| crystal | symmetry | system | theory | remark | result | experiment |
|---|---|---|---|---|---|---|
| MgRh2In | Fm-3m, No. 225 | Ag replacing Rh (Ag_Rh), on 1 of 16 sublattice sites | r²SCAN | - | electronic density of states near the Fermi level (within about 0.4 eV) 0.284 states/eV per atom | - |
| Zr3PtCu2Al3 | P-62m, No. 189 | - | GGA-PBEsol | - | electronic density of states near the Fermi level (within about 0.2 eV) 0.500 states/eV per atom; isotropic shear modulus μ (Hill approximation) 77.16 GPa; E_VRH 196.3 GPa; elastic constant C11 227.9 GPa; elastic constant C12 84.63 GPa; elastic constant C13 112.2 GPa | - |
| Ga2TeS | - | two-dimensional structure | HSE06 | - | ionization potential 6.02 eV | - |
| Ti5P3 | P6_3/mcm, No. 193 | neutral H at an interstitial site (H_i), periodic cell with 32 atoms | WC | - | electronic density of states near the Fermi level (within about 0.4 eV) 0.857 states/eV per atom | - |
| MgAu4CuAl2 | R-3m, No. 166 | - | r2SCAN+D3(BJ)-ATM | - | formation enthalpy -0.36 eV atom⁻¹ | - |
| HfAuIn | Cmcm, No. 63 | Zn replacing Au (Zn_Au), on 1 of 10 sublattice sites | HSE06 | doubtful: it includes the strain energy of another functional's geometry | substitution energy E_sub 1.01 eV | - |
| RuAl2 | I4/mmm, No. 139 | - | HSE06 | - | computed widest gap in the density of states around EF 0.482 eV; computed electronic gap between occupied and empty levels 0.482 eV | RuAl2 (Fddd): band gap 0.3 eV (polycrystal, 95% dense, Arrhenius fit of resistivity above 500 K) |
| Lu4Te3O4 | C2/m | - | GGA-PBEsol | - | mean atomic volume 19.2 Å3/atom | - |
| MgCd2Se3 (110) | C2/m, No. 12 | 11.2 Å thin film | r²SCAN | - | CBM depth below vacuum 3.96 eV | - |
| PdIn2 (100) | I4/mcm, No. 140 | 13.1 Å thin film | GGA-PBEsol | - | electronic density of states near the Fermi level (within about 0.2 eV) 0.435 states/eV per atom | - |
| Ga2AlAs3 | C222_1, No. 20 | - | r²SCAN | - | lattice constant a 5.674 angstrom; unit cell dimension b 16.99 angstrom; cell parameter along the c axis 5.676 angstrom | - |
| Y6In2C (111) | Fm-3m, No. 225 | 22.4 Å thin film | optB88-vdW | - | E_vac − EF 3.81 eV | - |
| beta-Ti3Au | - | As replacing Au (As_Au), on 1 of 8 sublattice sites | HSE06 | doubtful: it includes the strain energy of another functional's geometry | substitution energy E_sub -1.01 eV | - |
| TiTa2NbC4 | P4/mmm, No. 123 | - | vdW-DF-cx | - | electronic density of states near the Fermi level (within about 0.4 eV) 0.323 states/eV per atom | - |
| TaIrSi | P21/m | - | r²SCAN | - | electronic density of states near the Fermi level (within about 0.4 eV) 0.351 states/eV per atom | - |
| Mg2InN (11-20) | R-3m, No. 166 | 6.4 Å thin film | r²SCAN | - | average distance from each atom to its closest neighbor 2.244 angstrom; extent of the slab's atomic coordinates along the surface normal 4.572 angstrom; smallest interatomic separation 1.974 angstrom | - |
| IrIn8O8 | I4/mmm | - | r²SCAN | - | lattice constant a 7.256 angstrom; cell parameter along the c axis 10.26 angstrom | - |
| rutile MgF2 | - | Bi replacing Mg (Bi_Mg), on 1 of 8 sublattice sites | TASK | - | cell spin magnetic moment 0.996 Bohr magnetons | - |
| BaPdO3 (10-10) | P6_3mc, No. 186 | 4.9 Å thin film | r2SCAN+D3(BJ) | - | E_surf 0.71 J m⁻² | - |
| Mg2ZnSi (010) | Amm2, No. 38 | 9.7 Å thin film | MS-PBEl | doubtful: it includes the strain energy of another functional's geometry | E_surf 0.91 J m⁻² | - |
| Y6CuBi2 | P31m, No. 157 | neutral Bi self-interstitial (Bi_i), periodic cell with 27 atoms | GGA-PBEsol | - | spin polarization near EF -0.19 % | - |
| Ca4Ir4Ru3Au | P2/m, No. 10 | - | PET-OMat-S (machine-learned potential) | - | Debye temperature from elastic wave velocities 261.0 K | - |
| Co4PdNi (11-20) | P3m1, No. 156 | 6.3 Å thin film | r²SCAN | - | net magnetic moment μ 1.46 μB per atom | - |
| Mg2YSi2 | P4/mmm | neutral Mg vacancy (site 2 of 2), 30-atom cell | r²SCAN | - | electronic density of states near the Fermi level (within about 0.4 eV) 0.301 states/eV per atom | - |